Sr2PbO4 (Pbam): theory against experiment

Band gap. Measurements give 1.75 eV (optical gap, roughly, at room temperature, by diffuse reflectance, on a powder). Calculations give 1.87 eV with r²SCAN, 1.48 eV with PBEsol, 3.32 eV with PBE0@PBE, 2.64 eV with mBJ, 3.45 eV with DD-r2SCANH with spin-orbit coupling, 3.11 eV with an optimally tuned hybrid with spin-orbit coupling, 2.97 eV with GW (G₀W₀@r2SCAN), 1.44 eV with LDA, 2.47 eV with GW (G₀W₀@PBEsol), 2.60 eV with HSE06@PBE, 1.41 eV with PBE, 3.22 eV with GLLB-SC, 3.01 eV with G₀W₀@r2SCAN and 2.63 eV with HSE06.

Volume. Experiment gives 15.47 Å³/atom (diffraction). Calculations give 16.17 Å³/atom with PBE, 16.23 Å³/atom with PET-OMat-S (machine-learned potential), 15.49 Å³/atom with r2SCAN+rVV10, 15.47 Å³/atom with PBEsol, 17.01 Å³/atom with RPBE, 15.52 Å³/atom with PET-MAD-S 1.6+D3(BJ) (machine-learned potential), 16.12 Å³/atom with MACE-MPA-0 (machine-learned potential), 15.55 Å³/atom with HSE06, 15.6 Å³/atom with r2SCAN+D3(BJ) and 15.68 Å³/atom with r²SCAN.

Formation energy. Measurements give -1565 kJ/mol, or -2.317 eV/atom (formation enthalpy, powder, 298.15 K, isoperibol solution calorimetry in 6M HCl). Calculations give -2.338 eV/atom with r2SCAN+rVV10, -2.272 eV/atom with r²SCAN, -2.225 eV/atom with MACE-MPA-0 (machine-learned potential), -2.051 eV/atom with HSE06, -2.046 eV/atom with PBE and -2.14 eV/atom with PBEsol.